C₂Fe₂Sr (I4/mmm) | optB88-vdW | average volume per atom: 12.8 Å³ per atom
NbO (Pm-3m) | optB88-vdW | average volume per atom: 12.6 Å³ per atom [observed: volume 12.44 Å³/atom (diffraction)]
HfPt₂Zn (P4/mmm) | LDA | average volume per atom: 15.5 Å³ per atom
CaZn2GaAl (I-4m2) | HSE | average volume per atom: 19.3 Å³ per atom
TaW₄ (R3̄m), -1% biaxial strain in the (11-20) plane | r2SCAN+SOC | average volume per atom: 16.1 Å³ per atom
As₂S₆Ti (R3) | rVV10 | average volume per atom: 24.4 Å³ per atom
MgN₂Zn₂ (P3̄m1), -1% biaxial strain in the (0001) plane | PBEsol+D3 | average volume per atom: 10.4 Å³ per atom
CdSiN2 (I-42d), at 15 GPa | mBEEF | average volume per atom: 11.0 Å³ per atom
LaScZn₄ (P6/mmm) | HSE | average volume per atom: 20.8 Å³ per atom
Cu₄La₄O₄SSe₃ (P4mm) | PET-OMAD-S (machine-learned potential) | average volume per atom: 17.3 Å³ per atom
Au₅Cu₃ (P4/mmm) | GGA-PBEsol | average volume per atom: 14.9 Å³ per atom
H₂S₃SeY₂ (Pm), +1.5% uniaxial strain along [010] | vdW-DF3-opt1 | average volume per atom: 21.5 Å³ per atom
CuPt-ordered InGaP2 (R3m) | MACE-MPA-0 (machine-learned potential) | average volume per atom: 23.9 Å³ per atom
trititanium aluminide (Pmmn) | r²SCAN | average volume per atom: 16.6 Å³ per atom [observed: Ti3Al (P63/mmc): volume 16.72 Å³/atom (300 K, diffraction)]
BiS₂Sc (C2/c) | MACE-MPA-0 (machine-learned potential) | average volume per atom: 25.2 Å³ per atom
Na2ZnSnSTe3 (Cm) | HISS | average volume per atom: 32.6 Å³ per atom
Sn4S2SeTe (C2/m) | GGA-PBEsol | average volume per atom: 26.0 Å³ per atom
NbNi₂Rh (P4/mmm) | HSE | average volume per atom: 12.8 Å³ per atom
Zn2ZrN2 (P-3m1) | HISS | average volume per atom: 12.6 Å³ per atom
Ag₃SSe₃Ta (R3m) | r²SCAN | average volume per atom: 29.6 Å³ per atom
H₂O₆P₂Zr (P3̄m1) | SevenNet-l3i5+D3(BJ) (machine-learned potential) | average volume per atom: 13.0 Å³ per atom [observed: volume 12.89 Å³/atom (diffraction)]
lithium oxide (P4₂/mnm), -0.75% uniaxial strain along [100] | GGA-PBEsol | average volume per atom: 9.4 Å³ per atom [observed: unstrained Li2O (Fm-3m): volume 8.22 Å³/atom (diffraction)]
CaHf₂N₄Sr (P4mm), -0.8% biaxial strain in the (001) plane | GGA-PBEsol | average volume per atom: 15.8 Å³ per atom
Au₂BiCa₄P (P2/m) | GGA-PBEsol | average volume per atom: 23.9 Å³ per atom
yttrium oxyselenide (P3̄m1), +3.6% biaxial strain in the (0001) plane | LDA | average volume per atom: 17.2 Å³ per atom
Bi₂NaO₆Sc (R3) | BLYP | average volume per atom: 15.1 Å³ per atom
Al₆Ga₃Hf₂Zr (Fmmm) | r²SCAN | average volume per atom: 17.2 Å³ per atom
Al₅As₂P₂Sb (R3m), at 1.5 GPa | PBE0 | average volume per atom: 22.6 Å³ per atom
tetragonal perovskite lead titanate | PET-MAD-S 1.6+D3(BJ) (machine-learned potential) (remark: doubtful: it relaxed to a cell whose proportions differ from the given one's by over 8%) | average volume per atom: 12.6 Å³ per atom [observed: volume 12.68 Å³/atom (298 K, diffraction)]
C₃Si₅ (I4̄2m) | GGA-PBEsol | average volume per atom: 12.4 Å³ per atom
zinc-blende BeS (F-43m) | rev-vdW-DF2 | average volume per atom: 14.4 Å³ per atom
AlInSb₂ (P4̄m2) | LDA | average volume per atom: 30.9 Å³ per atom